First-principles data

Within r²SCAN+rVV10, (H3O)4HfOsF12 (P-1) is found to have a heat of formation of -1.90 eV/atom.
Within DFT-r2SCAN, MgMn2Ni9 (P4/mmm, #123) is found to have an atomic volume of 11.3 Å³ per atom.
Within DFT-r2SCAN, glaserite-type K3ScV2O8 is found to have an atomic volume of 15.2 Å³ per atom. In the lab, it shows a volume of 15.36 Å³/atom (293 K, diffraction).
Within DFT-r2SCAN, the (101) surface of Ni4Pt4Ga (I4/mmm) is found to have a work function of 4.68 eV.